Cd2ZnSe3 (space group Cm)
functional: rVV10
calculated band gap Eg: 0.35 eV
measured: Cd2ZnSe3 (alloy, P63mc): band gap 1.99 eV (295 K, photoluminescence)

Na2Bi2O2SSe (space group P4mm), uniaxially strained by -1.5% along [001]
functional: HSE06
calculated band gap Eg: 1.59 eV

YGeNO2 (space group Imma)
functional: TASK
calculated band gap Eg: 2.74 eV

InZr2Ti (space group P4/mmm)
functional: N12-SX
calculated band gap Eg: 0.00 eV

SnGeO4 (space group P2_12_12)
functional: HSE06
calculated band gap Eg: 3.34 eV

B3 AlAs, biaxial ε∥ = -0.5%, (111) plane
functional: WC
calculated band gap Eg: 1.30 eV
measured: unstrained AlAs (zinc blende, F-43m): band gap 2.2 eV (300 K)

CsRb5Au2Br4 (space group C2/m)
functional: r²SCAN+D4
calculated band gap Eg: 3.52 eV

Ga5AlP4As2 (space group P3m1), uniaxially strained by +1% along [11-20]
functional: LDA
calculated band gap Eg: 0.38 eV

CdBeSSe (space group P3m1)
functional: PBEsol
calculated band gap Eg: 0.85 eV

InAlGa2As2Sb2 (space group Pm)
functional: SCAN
remark: doubtful: the gap is so narrow that the bands may be crossed or inverted
calculated band gap Eg: 0.14 eV

ScCuSSe (space group C2/m)
functional: HSE06
calculated band gap Eg: 1.78 eV

Er2PdAg (space group P4/mmm)
functional: r2SCAN
calculated band gap Eg: 0.00 eV

GaBNAs (space group P-6m2), at 0.5 GPa
functional: LDA (VWN)
calculated band gap Eg: 0.17 eV

BeCd4S5 (space group I-4), at 1 GPa
functional: optB88-vdW
calculated band gap Eg: 1.45 eV

Mg2HgZn2O5 (space group R3m), at 12 GPa
functional: HSE06
calculated band gap Eg: 1.30 eV

IrAlO4 (space group I41md)
functional: HSE06
calculated band gap Eg: 0.00 eV